compound	symmetry	case	theory	remark	result	measured
Sr3BiS4	I4/mmm, No. 139	(100)-oriented surface, 12.0 Å film	PBEsol	-	electronic density of states near the Fermi level (within about 0.2 eV) 0.239 states/eV per atom	-
CaInGaF6	P312, No. 149	neutral Li interstitial defect, 27-atom cell, from the pure elements	PET-OMat-S (machine-learned potential)	-	formation energy -0.9 eV	-
Al3InPAsSb2	Amm2, No. 38	-	r2SCAN	-	bulk modulus B_0 63 GPa	-
Sc4AsS2	P2_1/m, No. 11	Si-for-As substitution, 1 in 4	LDA	doubtful: it includes the strain energy of another functional's geometry	substitution energy 1.3 eV	-
Ag2TeS	Cmc2_1, No. 36	(100)-oriented surface, 4.4 Å film	HSE12s	doubtful: this k-mesh is coarse for a metal	electron affinity χ 3.6 eV	-
In4Al3PAs6	R3m, No. 160	Sn-for-In substitution (site 1 of 4), 1 in 12	LDA	-	theoretical gap between the highest occupied and lowest unoccupied levels 0.000 eV	-
Nb3AgHg	Fmm2, No. 42	-	BEEF-vdW	-	volume 19 Å3/atom	-
Sn2Ge2SSe7	Pm, No. 6	Al-for-Ge substitution (next to 2 S and 4 Se), 1 in 4	rVV10	-	substitution energy -1.6 eV	-
L12-ordered CrPt3	-	Ag-for-Cr substitution, 1 in 8	r2SCAN	-	unit-cell edge length a 3.904 Å; average distance from the impurity site to the 12 nearest atoms 2.809 Å; change in average atomic volume 0.746 %	-
Ba3In2O4S2	I4/mmm, No. 139	-	r2SCAN	-	effective mass of electrons 0.24 m_e	-
Ta2Fe3Ga	P6_3/mmc, No. 194	-	SevenNet-l3i5 (machine-learned potential)	-	C44 27.98 GPa; Poisson's ratio (Voigt–Reuss–Hill average) 0.376; longitudinal wave velocity of the polycrystalline aggregate 4.472 km s⁻¹; shear sound speed (polycrystalline) 1.995 km s⁻¹; Debye temperature Θ_D from the average sound velocity 280.9 K	-
MnAu2Ag	I-4m2, No. 119	(100)-oriented surface, 4.0 Å film	TASK	doubtful	electronic density of states near the Fermi level (within about 0.2 eV) 0.335 states/eV per atom; spin polarisation near the Fermi level 1.00 %	-
ZrSnS3Se	P3m1	La substituting for Zr (site 2 of 2), 1 in 6	mBEEF	doubtful	net magnetic moment of the simulation cell (spin only) 0.375 μ_B; largest atomic spin magnetic moment 0.081 μ_B	-
Sr2SbBr	R-3m, No. 166	-	BEEF-vdW	-	volume 39 Å3/atom	-
indium vanadate-V	-	Ge-for-In substitution, 1 in 4	r2SCAN	-	net magnetic moment of the simulation cell (spin only) 1 μ_B; largest atomic spin magnetic moment 0.808 μ_B	-
LaMnTiGe2	I-4m2, No. 119	(100)-oriented surface, 8.1 Å film	PBEsol	doubtful	electron work function 3.9 eV	-
SnS (tin monosulfide)	P2_12_12_1, No. 19	-	WC	-	theoretical minimum vertical band gap 1.141 eV	SnS (alpha-SnS, orthorhombic Pnma): smallest direct gap 1.3 eV (single crystal, 300 K, spectroscopic ellipsometry)
Al5P2As2Sb	Cm, No. 8	(010)-oriented surface, 8.0 Å film	HSE06	-	IP 5.8 eV	-
TaCo3	I4/mmm, No. 139	(100)-oriented surface, 7.2 Å film	HISS	-	electron work function 4.2 eV	-
YHfCu10	Pmmm	neutral Cu vacancy (site 1 of 5), 24-atom cell, from the pure elements	r2SCAN	-	formation energy 0.9 eV	-
In2GaAs2Sb	Pmm2, No. 25	neutral As vacancy (site 3 of 4), 24-atom cell	mBEEF	-	theoretical gap between the highest occupied and lowest unoccupied levels 0.000 eV	-
Ni2B (dinickel boride)	I4/mcm, No. 140	Be-for-Ni substitution, 1 in 16	HSE06	doubtful: it includes the strain energy of another functional's geometry	substitution energy -0.6 eV	-
TiAl5	C2/m, No. 12	Ga-for-Al substitution (site 1 of 3), 1 in 30	r²SCAN+SOC	-	electronic density of states near the Fermi level (within about 0.4 eV) 0.584 states/eV per atom	-
TiPtAu	I4mm, No. 107	(110)-oriented surface, 9.4 Å film	r2SCAN	-	γ_surf 1.5 J m⁻²	-
Hf2S3Se	P3m1, No. 156	As-for-S substitution (site 1 of 6), 16.7% As	PBEsol	-	theoretical gap between the highest occupied and lowest unoccupied levels 0.000 eV	-
TaW5Mo2	Pbam, No. 55	-	PBEsol	-	electronic density of states near the Fermi level (within about 0.4 eV) 0.463 states/eV per atom	-
Ni6SnTe2	I4mm	(100) surface, 7.5 Å film	r2SCAN	-	electronic density of states near the Fermi level (within about 0.2 eV) 0.782 states/eV per atom	-
ScAu3O6	P-1, No. 2	-	SevenNet-0+D3(BJ) (machine-learned potential)	-	formation energy from the elements -1.0 eV atom⁻¹	-
CaCuAs	P-62m, No. 189	(10-10)-oriented surface, 17.5 Å film	MACE-MPA-0 (machine-learned potential)	-	γ_surf 0.8 J m⁻²	-
Ti2Cr2C3	C2/m	(001) surface, 14.4 Å film	r2SCAN	doubtful: the cells may be in different spin or electronic states, so their differences needn't come from the stated change	shortest interatomic distance d_min 1.917 Å	-
Cu3Au-type MgPt3	-	-	r²SCAN+SOC	-	volume 15 Å3/atom	MgPt3 (P4/mmm): volume 14.00 Å³/atom (diffraction)
Nb2VSi2	P4/mbm, No. 127	neutral C interstitial defect, 30-atom cell, from the pure elements	AM05	doubtful: it includes the strain energy of another functional's geometry	formation energy 0.0 eV	-